Simulation summary

Crystal  Space group  System  Method  Remark  Result  experimental value
Ga2AlBP4  R3m  -  rMS-RPBEl  -  mean atomic volume 18.5 Å3/atom  -
Ge3Si7  R3m, No. 160  -  HSE06  -  calculated lowest direct band-gap energy E_dir 1.847 eV  -
MgZrIrIn  F-43m, No. 216  under biaxial strain of +3% in the (001) plane  HSE06  -  mean atomic volume 18.2 Å3/atom  -
Cs2CdSnBr6  Fm-3m, No. 225  -  HSE06  -  calculated lowest direct band-gap energy E_dir 2.729 eV  -
K2TiRuC6  Fm-3m  -  BLYP  -  calculated band-gap energy 0.00 eV  -
BaAuCuZn  R3m, No. 160  -  SevenNet-l3i5 (machine-learned potential)  -  G_Hill 14.33 GPa; Young's modulus E in the Hill approximation 39.09 GPa; c11 84.60 GPa; c12 42.64 GPa; c13 30.04 GPa; c33 65.22 GPa  -
TaMnRh2  P4/mmm  -  GGA-PBEsol  -  bulk modulus 238 GPa  -
Ca2Mg4Te3S3  C2/m, No. 12  -  GAM  -  ΔH_f -0.82 eV per atom  -
Y2AsO2  I4/mmm, No. 139  -  GGA-PBEsol  without LO-TO splitting  top zone-centre optical mode 567 cm^-1  -
NbMnIrNi  Pmmm, No. 47  -  optB86b-vdW  doubtful: it includes the strain energy of another functional's geometry  ΔH_f -0.32 eV per atom  -
Hf2NiAl3  R-3m, No. 166  -  PET-OMat-S (machine-learned potential)  -  lowest q = 0 optical phonon frequency ν_opt (minus sign if imaginary) 106.9 cm^-1  -
Li2Ta2SeS3  P3m1  -  r²SCAN  -  lattice parameter along the a axis 3.383 angstrom; c-axis length 13.11 angstrom; crystal density 7.041 g cm⁻³; average nearest-neighbor distance 2.521 angstrom  -
BaTa2S6  P-31m, No. 162  -  GGA-PBEsol  -  bulk modulus 39 GPa  -
Sc2InGa2N5  I4mm, No. 107  -  HSEsol  -  calculated lowest direct band-gap energy E_dir 2.012 eV; directionally averaged hole effective mass (harmonic mean) 0.590 m0  -
Ca2ScNbO6  R-3, No. 148  -  HSE06  -  calculated band-gap energy 4.94 eV  -
Cs5K3S2Se2  Cm, No. 8  +2.4% axial strain along [100] at fixed cross-section  GGA-PBEsol  -  lowest q = 0 optical phonon frequency ν_opt (minus sign if imaginary) 34.56 cm^-1; average electronic part of the relative permittivity 3.520; orientationally averaged refractive index in the long-wavelength limit 1.876  -
Sn3C5  P-43m  -  MS0  -  mean atomic volume 12.9 Å3/atom  -
Mg2LaCu  F-43m, No. 216  -  MACE-MPA-0 (machine-learned potential)  -  bulk modulus 45 GPa  -
Y2N  I4_1/amd, No. 141  -  GGA-PBEsol  -  lowest q = 0 optical phonon frequency ν_opt (minus sign if imaginary) 133.8 cm^-1  -
B4PAsSb2  R3m, No. 160  -1% uniaxial deformation along [11-20]  HSE06  -  ⟨ε_⊥⟩ 0.138 %  -
Y3GaSe2  Immm, No. 71  under biaxial strain of -1% in the (001) plane  HSE03  -  mean atomic volume 24.2 Å3/atom  -
MnCo2In3  Cmmm, No. 65  -  r²SCAN  -  magnetic moment per atom 1.03 μB/atom  -
ZnGa2STe2Se  P1  +0.8% biaxial strain in the (100) plane  r²SCAN  without LO-TO splitting  top zone-centre optical mode 314 cm^-1  -
InSb3STe2Se3  Cm  -  r2SCAN-L  doubtful: it includes the strain energy of another functional's geometry  energy of mixing ΔE_mix (reference states: InSb3STe5 and InSb3SSe5, both in space group Cm) -1.207 meV atom⁻¹  -
GeSi6C  R3m, No. 160  +0.8% uniaxial deformation along [1-100]  LDA  -  D(E) averaged from about 0.2 eV below to about 0.2 eV above E_F 0.038 states/eV per atom; E_strain 0.571 meV atom⁻¹; uniaxial stress (tension positive) 1.307 GPa  -
α-nickel sulphide  -  -  GGA-PBEsol  -  ΔH_f -0.39 eV per atom  formation enthalpy = -92.8 kJ/mol (NiAs type, 298 K)
YCu2P2  P-3m1, No. 164  -  r²SCAN  -  mean atomic volume 16.8 Å3/atom  -
hexagonal close-packed elemental rhodium  -  -  r²SCAN  doubtful  average Fermi velocity 3.894 10⁵ m/s  -
PbZnS2  R-3m, No. 166  -  r²SCAN  -  directionally averaged hole effective mass (harmonic mean) 0.341 m0  -
BaHgAsH  P4/nmm, No. 129  -  optB88-vdW  without LO-TO splitting  top zone-centre optical mode 790 cm^-1  -
3R-gallium monoselenide  -  -  HISS  -  calculated band-gap energy 2.28 eV  band gap = 2.0 eV
Ti7Au  P4/mmm, No. 123  -  LDA  -  D(E) averaged from about 0.2 eV below to about 0.2 eV above E_F 1.719 states/eV per atom  -